Computed values

- SrSbBi (space group P4/nmm, #129): MACE-MPA-0 (machine-learned potential) mean atomic volume 36.4 Å3/atom
- Bi2O2BrCl (space group Imma, #74): MACE-MPA-0+D3(BJ) (machine-learned potential) enthalpy of formation -1.50 eV per atom
- WP2 (space group C2/m, #12), (100) facet, 14.9 Å thick layer: PBE computed E_g 0.00 eV; vs observed: bulk WP2 (Cmc21): band gap 0 eV (a metal, no gap)
- Sb6Se2Te7 (space group C2/m): r2SCAN+D3(BJ) directionally averaged hole effective mass (harmonic mean) 0.113 m₀
- Re6V2Zr3Hf (space group P3m1, #156): SevenNet-l3i5 (machine-learned potential) bulk modulus B 234 GPa
- Al3InC3 (space group P-6m2, #187), As atom occupying a C lattice site (As_C) (4-fold site), substitution level 1/12: PET-OMAD-S (machine-learned potential) substitutional energy -1.26 eV
- MnFeNi4Pt2 (space group P-4m2): PBE density of states within about 0.4 eV of the Fermi energy 0.827 states/eV per atom, spin polarization near the Fermi level -23.93 %, largest atomic spin magnetic moment 3.553 μ_B, alloy formation enthalpy from the P4/mmm parent compounds MnFeNi6 and MnFePt6 -42.58 meV/atom
- wurtzite GaAs, (11-20) facet, 4.0 Å thick layer: PBEsol surface energy per unit area 0.53 J m-2; vs observed: GaAs (F-43m): surface energy 0.76 J/m² ((110) face, fracture surface energy)
- anti-CdCl2-type Cs2O (space group R-3m), (11-20) surface, 4.1 Å film: PET-MAD-S 1.6+D3(BJ) (machine-learned potential) surface energy per unit area 0.26 J m-2
- VTaTi2Si4 (space group Pmm2, #25), neutral Ta vacancy (Vac_Ta), pure-element reservoirs, 32-atom supercell: r2SCAN defect formation enthalpy ΔH_f 1.63 eV
- NiPtGeSi (space group P2_1/m, #11), (010) facet, 7.2 Å thick layer: PBEsol (remark: doubtful: it includes the strain energy of another functional's geometry) surface energy per unit area 1.65 J m-2
- CaFCl (space group P4/nmm, #129), neutral Cl vacancy (V_Cl), 24-atom simulation cell, +0.75% equibiaxial strain parallel to (001): PBEsol+D3 (remark: doubtful) total spin magnetic moment of the cell 1 μ_B
- ordered Si0.5Ge0.5 (space group P3m1, #156): r2SCAN0 computed maximum bandgap in the neighbourhood of the Fermi energy 1.863 eV, computed highest occupied to lowest unoccupied eigenvalue gap 1.863 eV; vs observed: Si0.5Ge0.5 (alloy, amorphous): optical gap 1.45 eV (film, hydrogenated a-Si,Ge:H, about 50 at.% Ge, glow discharge, Tauc plot)
- CuPt-ordered InP0.5As0.5, neutral Li interstitial (Li_i), 28-atom host supercell: r2SCAN computed maximum bandgap in the neighbourhood of the Fermi energy 0.500 eV, computed highest occupied to lowest unoccupied eigenvalue gap 0.000 eV
- Co2ScSi2 (space group I4/mmm, #139), (100) facet, 3.7 Å thick layer: PBEsol surface energy per unit area 2.39 J m-2
- In2GaPAs2 (space group Cm), neutral As vacancy (next to 1 Ga and 3 In), 36-atom cell: PBEsol mean outward relaxation of the nearest neighbours around the defect -0.216 Å, maximum change in position of a host atom 0.521 Å
- zincblende BP, (110) facet, 9.6 Å thick layer: PBE+D3(BJ) ionisation energy 5.64 eV
- GeBiSbTe4, neutral Ge vacancy (V_Ge) in a sheet, 28-atom host supercell: PBEsol largest atomic spin magnetic moment 0.000 μ_B
- ZnSnSSe (space group R3m, #160), ultrathin sheet, 2L: rev-vdW-DF2 average nearest-neighbor distance 2.503 Å, geometric thickness (center to center of the outermost atoms) 12.84 Å, mean spacing of neighbouring layers 7.960 Å
- BiSbSeTe2 (space group P2/m, #10), ultrathin sheet, 1 ML: rev-vdW-DF2 enthalpy of formation -0.18 eV per atom
- zinc-blende InP (space group F-43m), (110) surface, 14.5 Å film: PET-OMAD-S (machine-learned potential) surface energy per unit area 0.69 J m-2; vs observed: surface energy 0.86 J/m² ((110) face, fracture surface energy)
- NiCoSi4 (space group R-3m, #166), Sn atom occupying a Si lattice site (Sn_Si) (10-fold site), doped with 25% tin: LDA density of states within about 0.4 eV of the Fermi energy 0.281 states/eV per atom
- Sn3GeO8 (space group Pmmm), neutral Sn vacancy (site 1 of 3), 24-atom cell: LDA total spin magnetic moment of the cell 3.999 μ_B, largest atomic spin magnetic moment 0.331 μ_B
- Co3Fe (space group P2/m, #10): PBEsol minimum interatomic distance 2.436 Å